[hybrid DFT (HSE06)] Ta3W3Cr2 (Immm): heat of formation = 0.24 eV/atom
[DFT-LDA] Cd6SSe4Te (#156) (remark: doubtful: it includes the strain energy of another functional's geometry): heat of formation = -0.44 eV/atom
[hybrid DFT (HSE06)] orthorhombic tridymite (SiO2) (#20), +2.4% isotropic strain within the (010) plane: calculated smallest direct gap = 7.318 eV, elastic strain energy = 1.401 meV atom⁻¹, average in-plane normal stress (+ tensile, − compressive) = 0.898 GPa [experiment: unstrained SiO2 (P42/mnm): optical gap = 8.75 eV (single crystal, 290 K, optical absorption threshold)]
[HISS] In2BiTe (P4/mmm) (remark: without LO-TO splitting): highest optical phonon frequency at Γ = 120 1/cm
[TASK] Ba2Hf2ZrO8 (C2/m): electron band mass = 1.37 m₀
[BEEF-vdW] CrNi2Al3 intermetallic (#123), -2% isotropic strain within the (001) plane (remark: not the ground state): magnetic moment = 0.00 μB per atom
[DFT (PBEsol)] In2AlGaSe4 (P1), +0.8% biaxial strain in the (010) plane: orientationally averaged effective hole mass (harmonic average) = 0.306 m₀, elastic strain energy = 0.516 meV atom⁻¹, average in-plane normal stress (+ tensile, − compressive) = 0.439 GPa
[DFT (PBEsol)] WCoNi2 intermetallic (#139): incompressibility = 286 GPa
[DFT (r2SCAN)] Cu2ZnSnS4 (copper zinc tin sulfide) (#40): V/N = 20.0 Å³/atom [experiment: Cu2ZnSnS4 (I-4): volume = 20.02 Å³/atom (293 K, diffraction)]
[HISS] ZrTiVN4 (zirconium titanium vanadium nitride) (#36): calculated band-gap energy = 0.00 eV
[SevenNet-l3i5 (machine-learned potential)] Ta2TiMoSi4 (tantalum titanium molybdenum silicide) (#25), uniaxial strain ε = +0.5% along [010]: V/N = 15.6 Å³/atom
[PET-OMat-S (machine-learned potential)] Pd6Se (palladium selenide) (#166): single-crystal elastic constant C44 = 18.84 GPa, νH = 0.442, polycrystalline longitudinal elastic wave velocity vl = 3.993 km/s, polycrystalline shear wave velocity = 1.290 km/s, Debye temperature from elastic constants = 174.8 K
[DFT (PBEsol)] MgHf3Pt2 (P4/mmm): lowest zone-center optical phonon frequency (negative if imaginary) = 61.47 1/cm
[PET-OMat-S (machine-learned potential)] Cd2V3O8 (cadmium vanadium oxide) (#12): V/N = 12.4 Å³/atom
[DFT-LDA] FeB2 (iron boride) (#191): DOS near EF (about ±0.2 eV) = 0.699 states/eV per atom, ⟨vF⟩ = 3.500 10⁵ m/s, maximum local spin moment = 0.000 μB
[DFT (r2SCAN)] CaAl2Bi2 intermetallic (#194): D_calc = 5.591 g/cm3, mean NN distance = 2.804 Å, a = 4.407 Å, unit cell dimension c = 18.08 Å, mean distance between the aluminum site and the 4 closest atoms = 2.740 Å
[HSEsol+SOC] Ni2Pd2Au3In2 intermetallic (#2), ordered, space group P-1, 57% unlike pairs: DOS near EF (about ±0.4 eV) = 0.312 states/eV per atom
[DFT (r2SCAN)] Zr2NbSb (zirconium niobium antimonide) (#123): V/N = 21.1 Å³/atom
[HSEsol+SOC] Ta2PtAl3 intermetallic (#166): calculated band-gap energy = 0.00 eV
[DFT (r2SCAN)] ordered SrAuP0.5As0.5 (#187), uniaxial strain ε = +1.2% along [11-20]: V/N = 24.1 Å³/atom
[hybrid DFT (HSE06)] CaAl2Te4 (P-42m): incompressibility = 28 GPa
[DFT (PBEsol)] Ni3Zn intermetallic (#139): DOS near EF (about ±0.2 eV) = 0.983 states/eV per atom, spin polarisation of the electronic states near the Fermi level = -48.18 %, maximum local spin moment = 0.351 μB, MAE (positive for easy axis) = -0.005 meV atom⁻¹, K_MCA (> 0 for an easy axis) = -0.079 MJ/m³, orbital moment m_orb of the most strongly magnetic element = 0.023 μB
[MS2] V5Au7 intermetallic (#12): magnetic moment = 0.87 μB per atom
[PET-OMat-S (machine-learned potential)] W3Pt intermetallic (#223), in the V3Pt lattice: G_VRH = 137.0 GPa, E_VRH = 378.5 GPa, single-crystal elastic constant C11 = 893.6 GPa, single-crystal elastic constant C12 = 349.3 GPa, single-crystal elastic constant C44 = 83.26 GPa, νH = 0.381
[DFT-LDA] Ta2CSeTe (#156): V/N = 17.4 Å³/atom
[hybrid DFT (HSE06)] LaFeO3 (lanthanum iron oxide) (#127) (remark: doubtful): calculated band-gap energy = 1.40 eV
[DFT (r2SCAN)] ordered Nb3In0.5Ga0.5 (#200), uniaxial strain ε = -1.2% along [111]: a = 5.229 Å, D_calc = 8.618 g/cm3, mean NN distance = 2.634 Å, average transverse strain = 0.500 %
[DFT (r2SCAN)] Mg3Zn3S4Se2 (#156): heat of formation = -1.24 eV/atom
[rev-vdW-DF2] ordered Sb2S0.5Se1.5Te (#160), -1% isotropic strain within the (0001) plane: elastic strain energy = 1.514 meV atom⁻¹, average in-plane normal stress (+ tensile, − compressive) = -0.842 GPa
[hybrid DFT (HSE06)] Sn2NbSe3Te3 (#156): DOS near EF (about ±0.2 eV) = 0.347 states/eV per atom
[DFT-LDA] CoNiCl6 (cobalt nickel chloride) (#162): magnetic moment = 0.13 μB per atom
[DFT (r2SCAN)] MgSbTe2Br (#12) (remark: doubtful): electron band mass = 0.27 m₀